1. C6H4CdN4S2 (space group P21/m): r2SCAN+rVV10 mean atomic volume 13.5 Å³ per atom; vs lab value: volume = 14.26 Å³/atom (293 K, diffraction)
2. Ba₂PtCmO₆ (space group Fm-3m, no. 225): DFT-r2SCAN mean atomic volume 15.0 Å³ per atom
3. GeVTe₆ (space group C2/m, no. 12): r2SCAN+rVV10 mean atomic volume 29.4 Å³ per atom
4. Na₂SrMnBr₆ (space group R3, no. 146): r2SCAN+U+rVV10 mean atomic volume 29.9 Å³ per atom
5. C13H12ClNO3S (space group P-1): r2SCAN+rVV10 mean atomic volume 10.3 Å³ per atom
6. Cu₂Mo(NH₃)₄(CN)₈ (space group Fdd2, no. 43): r2SCAN+rVV10 mean atomic volume 11.7 Å³ per atom
7. La₂NiIrB₂N₂ (space group P-4m2, no. 115): DFT-r2SCAN mean atomic volume 13.5 Å³ per atom
8. YZnIn (space group P6₃mc, no. 186): DFT-r2SCAN mean atomic volume 22.6 Å³ per atom
9. BaAu₂SiSeS₃ (space group P1, no. 1): r2SCAN+rVV10 mean atomic volume 24.8 Å³ per atom
10. NaLiSbCl₆ (space group P-31c, no. 163): r2SCAN+rVV10 mean atomic volume 24.2 Å³ per atom
11. C₁₂H₃₀IN₆NaO₆ (space group R-3, no. 148): r2SCAN+rVV10 mean atomic volume 8.6 Å³ per atom
12. Ba₂VBr₆ (space group P2₁/c, no. 14): r2SCAN+U+rVV10 mean atomic volume 31.6 Å³ per atom
13. Zr₆IrC₄ (space group Cmcm, no. 63): DFT-r2SCAN mean atomic volume 15.1 Å³ per atom
14. La₂PdPt₃P₄ (space group P-4m2, no. 115): DFT-r2SCAN mean atomic volume 18.0 Å³ per atom
15. Ni₉Al₂Sn (space group P4/mmm, no. 123): DFT-r2SCAN mean atomic volume 11.5 Å³ per atom
16. ZrTeS (space group R3m, no. 160): r2SCAN+rVV10 mean atomic volume 27.5 Å³ per atom